| crystal | space group | system | lab value | theory | remark | result |
|---|---|---|---|---|---|---|
| BaPbZr$_2$O$_6$ | Amm2, no. 38 | under biaxial strain of +2.4% in the (001) plane, other dimensions fixed | - | HSE06@PBE | - | computed band gap 4.8 eV |
| HfTi$_2$V$_3$N$_6$ | C2/m, no. 12 | uniaxial ε_[001] = +2%, ε$_⊥$ = 0 | - | DFT-r2SCAN | doubtful | energy relative to the unstrained cell 5.621 meV/atom |
| MgCdSe$_2$ | P3m1, no. 156 | - | - | DFT-PBE | - | lattice constant a 4.315 Å; lattice constant c 7.001 Å; density 4.334 g/cm³; mean distance to the nearest neighbour 2.620 Å; shortest distance from Cd to its first shell of neighbours 2.663 Å; longest distance from Cd to its first shell of neighbours 2.676 Å |
| SrCaSn$_2$O$_6$ | P4/mmm, no. 123 | - | - | DFT-PBE | - | formation energy -2.1 eV/atom |
| KAgBr$_2$ | P-3m1, no. 164 | - | - | DFT-PBE | - | electron effective mass 0.31 m_e |
| Ag3AsSe3 | R3c | - | volume 23.06 Å³/atom (diffraction) | DFT-PBE | - | volume 25 Å³/atom |
| AgAl$_3$ | C2/m, no. 12 | biaxially strained by -1.6% in the (001) plane | - | DFT-PBEsol | - | volume 16 Å³/atom |
| InGa$_2$AlO$_6$ | R3, no. 146 | - | - | MACE-MPA-0 (machine-learned potential) | - | shear modulus (Hill average) 82.62 GPa; Young's modulus (Hill average) 215.9 GPa; elastic constant C11 331.9 GPa; elastic constant C12 152.4 GPa; elastic constant C13 108.4 GPa; elastic constant C33 285.4 GPa |
| MnPtSb | P-43m, no. 215 | - | - | DFT (LDA) | doubtful | density of states within about 0.4 eV of the Fermi level 0.609 states/eV per atom |
| ZnSiO$_3$ | C2/m, no. 12 | - | ZnSiO3 (phase not stated): formation enthalpy -1260 kJ/mol (298 K) | MACE-MPA-0 (machine-learned potential) | - | formation energy -2.2 eV/atom |
| Sc$_2$Ge$_2$O$_5$ | P-3m1, no. 164 | - | - | rVV10 | - | hole mass (harmonic mean over directions) 1.640 m_e |
| MoPd$_2$NiGe$_2$ | P-4m2, no. 115 | - | - | MACE-MPA-0 (machine-learned potential) | - | bulk modulus 147 GPa |
| Pd$_3$TeSe$_5$ | P31m, no. 157 | - | - | DFT-PBEsol | - | density of states within about 0.2 eV of the Fermi level 0.401 states/eV per atom |
| CdSnS2 | P4mm | - | - | DFT (LDA) | - | mean Fermi velocity 3.979 10⁵ m/s |
| zincblende BeSe | F-43m, no. 216 | +2% uniaxial deformation along [110] | unstrained BeSe (adamantine, F-43m): band gap 4.3 eV (300 K) | DFT (LDA) | - | computed band gap 2.3 eV |
| Ir2Co3AgAl6 | P-3m1 | - | - | PET-OMat-S (machine-learned potential) | - | formation energy -0.6 eV/atom |
| Sr2HfPbO6 | P4/mmm | - | - | DFT-PBEsol | - | computed band gap 0.6 eV |
| Ba2TiNbO6 | P4/mmm | - | - | DFT (LDA) | doubtful: it includes the strain energy of another functional's geometry | formation energy -3.4 eV/atom |
| CdGePSb | R3m, no. 160 | same cell size and shape as CdGePAs | - | DFT-PBEsol | - | mean Fermi velocity 4.064 10⁵ m/s |
| CsCl-type InSe | - | - | InSe (phase not stated): density 5.55 g/cm³ | DFT-PBEsol | - | density 7.134 g/cm³; mean distance to the nearest neighbour 3.083 Å; lattice constant a 3.560 Å; shortest distance from In to another atom 3.083 Å |
| VSi$_2$ | I4/mmm, no. 139 | - | VSi2 (P6422): volume 12.82 Å³/atom (diffraction) | PET-MAD-S 1.6 (machine-learned potential) | - | volume 12 Å³/atom |
| Ga$_4$PAs$_2$Sb | R3m, no. 160 | - | - | PET-MAD-S 1.6 (machine-learned potential) | - | shear modulus (Hill average) 39.61 GPa; Young's modulus (Hill average) 98.02 GPa; elastic constant C11 119.4 GPa; elastic constant C12 36.11 GPa; elastic constant C13 28.55 GPa; elastic constant C33 134.5 GPa |
| Pt5InAs | P4/mmm | - | - | LAK | - | density of states within about 0.2 eV of the Fermi level 0.167 states/eV per atom |
| wurtzite GaP | - | - | GaP (F-43m): shear modulus 56.5 GPa, Young's modulus 140 GPa | DFT (LDA) | - | shear modulus (Hill average) 54.16 GPa; Young's modulus (Hill average) 134.4 GPa; elastic constant C11 164.9 GPa; elastic constant C12 53.73 GPa; elastic constant C13 36.54 GPa |